DFT-r2SCAN gives ScPtGa (P6_3/mmc) a theoretical band gap Eg of 0.0 eV. DFT-HSE06 predicts that NbNiB4 (Cmmm) has a theoretical band gap Eg of 0.0 eV. r2SCAN+SOC predicts that LiGaS2 (I-42d) has a theoretical band gap Eg of 3.6 eV. Experimentally, LiGaS2 (Pna21) has an optical gap of 4.02 eV (at 80 K, from a Tauc plot of absorption, on a single crystal). DFT (LDA) predicts that CdZn3Te2S2 (Amm2) has a theoretical band gap Eg of 0.4 eV.